DFT results

We ran r²SCAN on CsK2F3 in P-3m1 and found that its incompressibility is 32 GPa. When V5CuOs4 in P4/mmm is calculated with r²SCAN, the incompressibility is 278 GPa. We ran SevenNet-0 (machine-learned potential) on In₂Co₂Ir₂FeMn in I222 and found that its incompressibility is 181 GPa. We ran PBEsol on WCo5 in Cmmm and found that its incompressibility is 263 GPa. When MoWPt₆Ge₈ (molybdenum tungsten platinum germanide) in R3 is calculated with MACE-MPA-0 (machine-learned potential), the incompressibility is 120 GPa. When LaAu₃Al₂ intermetallic in P6/mmm is calculated with vdW-DF-cx, the incompressibility is 111 GPa. Experimentally, Sn (I41/amd) has a bulk modulus of 54.2 GPa (isothermal). We ran MACE-MPA-0 (machine-learned potential) on hcp Sn and found that its incompressibility is 47 GPa. When TiTa2Fe3 in P4/mmm is calculated with LDA, the incompressibility is 244 GPa. We ran EAM (force field) on W3Mo4 in Fmm2 and found that its incompressibility is 286 GPa. When Sr₂HgGe (strontium mercury germanide) in Pm-3m is calculated with PET-OMAD-S (machine-learned potential), the incompressibility is 34 GPa. We ran PET-MAD-S 1.6 (machine-learned potential) on ZnAg₂SiS₂Te₂ in C2 and found that its incompressibility is 51 GPa. We ran MACE-MPA-0 (machine-learned potential) on Mn₃Fe₃PdNi intermetallic in Cmme and found that its incompressibility is 138 GPa. When Co₂PdPtNi₅ intermetallic in P-1 (P-1 ordered phase, 100% dissimilar pairs) is calculated with PET-OMat-S (machine-learned potential), the incompressibility is 182 GPa. We ran MACE-MPA-0 (machine-learned potential) on Co₂Pb₅ intermetallic in R-3m and found that its incompressibility is 51 GPa. When HfZr₄Zn intermetallic in P4/mmm is calculated with PBEsol, the incompressibility is 102 GPa. When CuEuSH in P4/nmm is calculated with SevenNet-l3i5 (machine-learned potential), the incompressibility is 71 GPa. When NiAs-type ScTe in P6₃/mmc is calculated with r2SCAN+rVV10, the incompressibility is 69 GPa. We ran MACE-MPA-0 (machine-learned potential) on Li2TaO3 in Immm and found that its incompressibility is 155 GPa. Experimentally, unstrained CoSi (P213) has a bulk modulus of 207 GPa. When CoSi in P213 (on the lattice of VSi) is calculated with HSE06, the incompressibility is 39 GPa. We ran PET-OMAD-S (machine-learned potential) on Zr₃Pd₅ intermetallic in P4/mmm and found that its incompressibility is 149 GPa. When InHF2 in P63/mmc is calculated with r²SCAN, the incompressibility is 23 GPa. We ran MACE-MPA-0 (machine-learned potential) on TlYbBr₃ (thallium ytterbium bromide) in Pm-3m and found that its incompressibility is 21 GPa. We ran PET-OMat-S (machine-learned potential) on Hf₆TlGaN (hafnium thallium gallium nitride) in F-43m and found that its incompressibility is 128 GPa. We ran SevenNet-l3i5 (machine-learned potential) on InGaNSb in P3m1 and found that its incompressibility is 55 GPa. When TlInF₆ (thallium indium fluoride) in R-3 is calculated with r²SCAN, the incompressibility is 22 GPa. When ScTaRu intermetallic in Pmmm is calculated with PET-OMat-S (machine-learned potential), the incompressibility is 153 GPa. We ran r²SCAN on ScSb₂O₄Cl in P4/mmm (at the lattice parameters of LuSb₂O₄Cl) and found that its incompressibility is 74 GPa. We ran SevenNet-0 (machine-learned potential) on K3Rb3H4F2 in C2 and found that its incompressibility is 17 GPa. We ran PBEsol on Mg₂ScVO₆ (magnesium scandium vanadium oxide) in R3 and found that its incompressibility is 149 GPa. When AuAg₂Bi₄ intermetallic in C2/m is calculated with PET-OMAD-S (machine-learned potential), the incompressibility is 67 GPa. We ran PBEsol on Ru₂RhCo₄Ni intermetallic in P4/mmm and found that its incompressibility is 256 GPa. When BaRh₃Ni₂ intermetallic in P6/mmm is calculated with PET-OMat-S (machine-learned potential), the incompressibility is 122 GPa.